First-principles data

HSE06+D3 predicts that InSH (Pm) (-1% uniaxial strain along [001]) has a calculated E$_{g}$^dir of 2.688 eV, a harmonic average of the effective mass of holes over crystal directions of 2.590 m₀, a strain energy E$_{s}$ of 0.439 meV/atom and a uniaxial stress σ (positive in tension) of -0.565 GPa.
Experiment gives NaSbS2 (alloy, Fm-3m) a smallest direct gap of 2.0 eV (film, optical absorption). HSE06@PBE gives sodium antimony disulfide (C2/m) (biaxially strained by +1.5% in the (001) plane) a calculated E$_{g}$^dir of 0.808 eV.
Experimentally, unstrained AgInSe2 (chalcopyrite, I-42d) has a band gap of 1.24 eV (300 K). rSCAN predicts that chalcopyrite AgInSe2 (I-42d) (+0.8% uniaxial strain along [001]) has a calculated E$_{g}$^dir of 0.356 eV.
DFT-PBEsol predicts that CH$_{4}$N$_{2}$Te (P4/nmm) has a calculated E$_{g}$^dir of 2.762 eV.
DD-RSH-CAM gives Cs2SCl4Br2 (I4/mmm) a calculated E$_{g}$^dir of 4.123 eV.
DFT (LDA) gives CsKNaSb (P$\bar{3}$m1) a calculated E$_{g}$^dir of 0.610 eV.
DFT-HSE06 predicts that BaOsGeO$_{6}$ (P312) ([1$\bar{1}$00]–[11$\bar{2}$0] shear strain: +1.2%) has a calculated E$_{g}$^dir of 1.574 eV, a strain energy E$_{s}$ of 0.396 meV/atom and a shear stress of 0.726 GPa.
DFT-HSE06 predicts that LaBiIn$_{2}$O$_{6}$ (P$\bar{6}$m2) has a calculated E$_{g}$^dir of 3.534 eV.
TPSSh predicts that Cd5ZnSe4Te2 (P3m1) has a calculated E$_{g}$^dir of 0.763 eV.
B1WC predicts that TlH$_{2}$N (P2$_{1}$/m) (under biaxial strain of +1.5% in the (001) plane, other dimensions fixed) (remark: doubtful: a control may not isolate what it is meant to, or may not be quite as described) has a calculated E$_{g}$^dir of 1.885 eV.
HSE06+D3(BJ) predicts that C18H12N4 (P-1) (at 1 GPa) has a calculated E$_{g}$^dir of 2.066 eV.
DFT-r2SCAN gives Mg2LuSbO6 (R3) (on the lattice of Mg2ScSbO6) a calculated E$_{g}$^dir of 4.394 eV.
DFT-HSE06 predicts that Mg2SnZn2Te5 (I-4m2) has a calculated E$_{g}$^dir of 1.843 eV.
r2SCAN0 gives Ga7AlTe2Se6 (P3m1) (at 6 GPa) a calculated E$_{g}$^dir of 2.640 eV.
PBE0 gives MgAgCl$_{3}$ (P$\bar{3}$1m) a calculated E$_{g}$^dir of 5.430 eV.
Measurements on CuScS2 (P3m1) find a smallest direct gap of 2.3 eV (optical absorption). DFT-HSE06 predicts that CuScS$_{2}$ (P$\bar{4}$m2) has a calculated E$_{g}$^dir of 3.102 eV and a median optical transition energy of 6.024 eV.
B3LYP predicts that β-cesium lead bromide (-3% strain applied along the [001] axis) has a calculated E$_{g}$^dir of 3.173 eV.
HSEsol gives SrCd$_{5}$P$_{4}$ (P$\bar{3}$m1) a calculated E$_{g}$^dir of 0.865 eV.
DFT-PBEsol predicts that ordered Hf$_{0.5}$Zr$_{0.25}$Ti$_{0.25}$O$_{2}$ (P$\bar{4}$2m) (biaxially strained by -0.5% in the (001) plane) has a calculated E$_{g}$^dir of 3.411 eV.
B3LYP gives Cd$_{3}$AsCl$_{2}$Br (Pm) a calculated E$_{g}$^dir of 1.853 eV.
In the lab, GaTe0.5Se0.5 (alloy, monoclinic, C2/m) shows a band gap of 1.8 eV (nanostructure, photoluminescence). vdW-DF2 gives Ga2TeSe (P63mc) a calculated E$_{g}$^dir of 0.487 eV.
PBE0 gives Mg$_{2}$CuAlSe$_{4}$ (I$\bar{4}$) (under 6 GPa pressure) a calculated E$_{g}$^dir of 3.787 eV.
B1WC predicts that Cd$_{2}$TeSO$_{8}$ (P$\bar{4}$m2) has a calculated E$_{g}$^dir of 3.797 eV.
LAK gives Cs$_{2}$ScI$_{5}$ (P4/mmm) (+0.75% strain applied along the [001] axis) a calculated E$_{g}$^dir of 2.268 eV.